[HSEsol] m-HfO₂: unit-cell edge length a = 5.084 Å, b-axis length = 5.151 Å, lattice constant c = 5.247 Å, angle between the a and c axes = 99.50 degrees [observed: a = 5.116, b = 5.172, c = 5.295 Å (on the paper's own axes)]
[PBE+D3] PbCrO₄ (P2₁/c) (remark: D3 may have made this false): unit-cell edge length a = 6.834 Å, b-axis length = 7.478 Å, lattice constant c = 8.764 Å, angle between the a and c axes = 127.21 degrees [observed: b = 7.434 Å (290 K, time-of-flight neutron powder diffraction, on the paper's own axes)]
[BLYP] marcasite-type OsP2 (Pnnm): unit-cell edge length a = 5.184 Å, b-axis length = 6.016 Å, lattice constant c = 3.033 Å [observed: a = 5.084, b = 5.874, c = 2.904 Å (single crystal, 120 K, single-crystal X-ray diffraction, on the paper's own axes)]
[PBEsol] cubic La₂O₃: unit-cell edge length a = 11.275 Å [observed: a = 11.4 Å (C-type (cubic Mn2O3 type))]
[HSE06] Li₂ZnGe (F4̄3m): unit-cell edge length a = 6.119 Å [observed: a = 6.14 Å]
[r²SCAN0] CsGdCdSe₃ (Cmcm): unit-cell edge length a = 4.311 Å, b-axis length = 16.055 Å, lattice constant c = 11.260 Å [observed: a = 4.278, b = 15.832, c = 11.155 Å (153 K, diffraction, on the paper's own axes)]
[rVV10] Co₃Al₂Si₃O₁₂ (Ia3̄d): unit-cell edge length a = 11.580 Å [observed: a = 11.46 Å (diffraction)]
[PBE0] bcc Na: unit-cell edge length a = 4.224 Å [observed: a = 4.3 Å (298 K)]
[optB86b-vdW] spinel CdIn₂O₄ (Fd3̄m): unit-cell edge length a = 9.241 Å [observed: a = 9.166 Å (spinel, powder)]
[B3LYP] Nd₃Ga₃Ge₂O₁₀S₃ (P6̄2c): unit-cell edge length a = 10.197 Å, lattice constant c = 7.434 Å [observed: a = 10.016, c = 7.337 Å (hexagonal, single crystal)]
[vdW-DF-cx] Nd₂Zr₂O₇ (Fd3̄m): unit-cell edge length a = 10.667 Å [observed: a = 10.661 Å (pyrochlore)]
[r²SCAN+D4] D019 YAl₃: unit-cell edge length a = 6.259 Å, lattice constant c = 4.578 Å [observed: a = 6.276, c = 4.582 Å (Ni3Sn type, single crystal, X-ray diffraction)]
[vdW-DF3-opt2] Gd(NO₃)(OH)₂ (P2₁): unit-cell edge length a = 6.292 Å, b-axis length = 3.718 Å, lattice constant c = 7.695 Å, angle between the a and c axes = 96.67 degrees
[PBE] KSi₂P₃ (C2/c): unit-cell edge length a = 10.216 Å, b-axis length = 10.216 Å, lattice constant c = 21.372 Å, angle between the a and c axes = 96.86 degrees
[PBE+D3] CsPbI₂Br (Pnma): unit-cell edge length a = 8.971 Å, b-axis length = 11.632 Å, lattice constant c = 8.597 Å
[rev-vdW-DF2] orthorhombic Ag₈GeS₆ (remark: it relaxed far from the starting structure): unit-cell edge length a = 15.157 Å, b-axis length = 7.454 Å, lattice constant c = 10.581 Å [observed: a = 15.147, b = 7.47, c = 10.585 Å (298 K, powder XRD, on the paper's own axes)]
[r2SCAN] o-Fe₇C₃ (Pnma): unit-cell edge length a = 4.502 Å, b-axis length = 6.856 Å, lattice constant c = 11.815 Å [observed: a = 4.537, b = 6.892, c = 11.913 Å (diffraction, on the paper's own axes)]
[r2SCAN] α-Ca: unit-cell edge length a = 5.568 Å [observed: a = 5.57 Å (α, fcc, electrolytic)]
[B3LYP] C14 Laves phase NbFe₂: unit-cell edge length a = 4.991 Å, lattice constant c = 8.068 Å [observed: a = 4.835, c = 7.88 Å (C14)]
[revPBE] HfRh3 (Pm-3m): unit-cell edge length a = 3.965 Å [observed: a = 3.911 Å (Cu3Au type)]
[vdW-DF-cx] EuPO₄ (P2₁/c): unit-cell edge length a = 6.369 Å, b-axis length = 6.911 Å, lattice constant c = 8.057 Å, angle between the a and c axes = 126.33 degrees [observed: b = 6.864 Å (powder X-ray diffraction, on the paper's own axes)]
[r²SCANh] SrCu₂O₂ (I4₁/amd): unit-cell edge length a = 5.450 Å, lattice constant c = 9.796 Å [observed: a = 5.48, c = 9.82 Å]
[RPBE] monoclinic Nd₂Ti₂O₇ (P2₁): unit-cell edge length a = 7.719 Å, b-axis length = 5.590 Å, lattice constant c = 13.556 Å, angle between the a and c axes = 98.31 degrees [observed: a = 7.675, b = 5.466, c = 13.005 Å (monoclinic layered perovskite, ceramic, X-ray diffraction, on the paper's own axes)]
[rev-vdW-DF2] EuO (Fm3̄m): unit-cell edge length a = 5.016 Å [observed: a = 5.16 Å (B1 (NaCl))]